DFT results

r2SCAN gives RhPd$_2$Sn$_4$ (R$\bar{3}$m) a rigidity modulus of 37 GPa and an E-modulus of 100 GPa. r2SCAN+D4 gives claudetite (As2O3) (P21/c) a volume of 15.5 Å^3/atom. In experiments on it, the volume is 15.30 Å³/atom (diffraction). AMSET without the carriers' screening of phonons (r2SCAN's bands fitted to HSE06's, with spin-orbit coupling) gives sulvanite-type Cu$_3$TaTe$_4$ (temperature: 900, bands: hse06, carriers: electrons, doping: 19) an AMSET-calculated electron mobility μ$_e$ at 900 K of 24 cm2/V·s, a μ$_e$ (AMSET, 900 K, second-best axis) of 24 cm2/V·s, a Fröhlich scattering fraction for electrons in the impurity-free crystal at 900 K of 75 %, a Fröhlich scattering rate for electrons in the pristine material at 900 K of 36.2 per ps, a μ$_e$ (n = 10¹⁹ cm⁻³, 900 K, AMSET) of 16 cm2/V·s and an electrical conductivity at an electron concentration of 10¹⁹ cm⁻³ and 900 K (AMSET) of 26 S/cm. DD-RSH-CAM with spin-orbit coupling gives ordered BeSe$_{0.5}$S$_{0.5}$ (P$\bar{4}$2c) an offset of the lowest direct gap above the band gap calculated with DD-RSH-CAM of 0.00 eV. r2SCAN predicts that BaIn$_4$Se$_7$ (Pmn2$_1$) has a bulk modulus of 17 GPa. DD-r2SCANH with spin-orbit coupling predicts that KAuH$_3$ (I4/mmm) has a DD-r2SCANH minimum direct gap minus fundamental gap of 0.04 eV. r2SCAN+rVV10 predicts that SnTaS2 (P63/mmc) has a calculated bandgap energy of 0.00 eV. In experiments on SnTaS2 (P63/mmc), the band gap is 0 eV (a metal, no gap). r2SCAN+rVV10 predicts that Y$_6$Bi$_2$O$_7$ (P$\bar{4}$m2) has a density ρ of 6.40 g/cm3, a cohesive energy of 6.61 eV atom⁻¹ and a DOS(E$_F$) of 0.08 per eV per atom. r2SCAN gives LiHf$_3$N$_4$ (Pm$\bar{3}$m) a reflectance difference between polarizations at 633 nm of 0 points, an average interband ε$_2$ from 800 to 2500 nm of 0.0, a mean absorption cross section per unit volume of a small sphere in water at wavelengths from 700 to 1350 nm of 34.6 μm² per μm³ and a mean absorption cross section per unit volume of a small sphere in water at wavelengths from 400 to 700 nm of 6.0 μm² per μm³. r2SCAN gives YCuGaSi (Cmcm) an ω$_p$,min over all directions of 3.61 eV, a maximum plasma frequency over all directions of 4.77 eV, an ω$_p$ (E ∥ a) of 4.77 eV, a plasma frequency ω$_p$ along b of 3.61 eV, a plasma frequency ω$_p$ along c of 4.73 eV and a root-mean-square band velocity at E$_F$ of 7.26 10⁵ m/s. r2SCAN+rVV10 gives KLaP$_2$S$_6$ (P2$_1$/c) a calculated Kane parameter E$_p$ for the transition across the lowest direct bandgap of 0.08 eV. r2SCAN+rVV10 predicts that LiAlSiTe4 (Pm) has a density ρ of 4.46 g/cm3, a formation energy with respect to competing phases of 77 meV/atom and a cohesive energy of 3.32 eV atom⁻¹. DD-RSH-CAM with spin-orbit coupling gives Y$_4$Al$_4$O$_{11}$ (P1) a calculated bandgap energy of 3.43 eV. r2SCAN+U predicts that HfV$_2$O$_6$ (C2/m) has a density ρ of 5.10 g/cm3 and a formation energy with respect to competing phases of 57 meV/atom. r2SCAN predicts that FeTe (Cmme) has a rigidity modulus of 13 GPa and an E-modulus of 30 GPa. r2SCAN+rVV10 predicts that CsZnBrCl$_2$ (Pnma) has a net spin moment of 0.00 μB per atom. linear response in r2SCAN predicts that V$_3$N (P2$_1$) (spin-orbit: if heavy) has an electron-phonon coupling parameter λ$_{el}$-ph of 0.38. r2SCAN gives TiCrSi4 (F222) a net spin moment of 0.00 μB per atom. phonons alone in r2SCAN, at 300 K gives Hf$_2$TiC$_3$ (P$\bar{3}$m1) an electronic mean free path ℓ at room temperature calculated with r²SCAN of 20.9 nm. r2SCAN gives ZnBe$_2$S$_3$ (Cmc2$_1$) (temperature: 300) a lattice contribution to the thermal conductivity at room temperature, maximized over direction (Boltzmann equation, r2SCAN functional) of 26.89 W m-1 K-1, a direction-averaged phonon thermal conductivity of the isotopically pure crystal at room temperature from the Boltzmann transport equation with r2SCAN of 24.70 W m-1 K-1, a Γ$_{4ph}$/Γ$_{total}$ of heat-carrying phonons at room temperature (r2SCAN, BTE) of 4.7 %, a κ-weighted median phonon MFP (r2SCAN, BTE, 300 K) of 444.8 nm, a κ$_L$ along a at room temperature (BTE, r2SCAN) of 21.68 W m-1 K-1 and a lattice contribution to the thermal conductivity along b at room temperature (Boltzmann transport, r2SCAN meta-GGA) of 23.15 W m-1 K-1. HSE06, of the electrons alone, at long wavelengths gives La$_2$Po$_5$O$_{13}$ (I$\bar{4}$m2) a birefringence magnitude of 0.139 and an optical refractive index of 2.435. r2SCAN predicts that CuBeAlO$_3$ (P3m1) has a net spin moment of 0.00 μB per atom. r2SCAN gives Rb$_2$GaAlSn$_4$ (Cc) a rigidity modulus of 28 GPa and an E-modulus of 67 GPa. r2SCAN gives MgCo2O4 (P2/m) a lattice contribution to the thermal conductivity at room temperature, maximized over direction (Boltzmann equation, r2SCAN functional) of 48.39 W m-1 K-1 and a r2SCAN lattice thermal conductivity to linear CTE ratio κ$_L$/α at room temperature of 4.46 MW/m.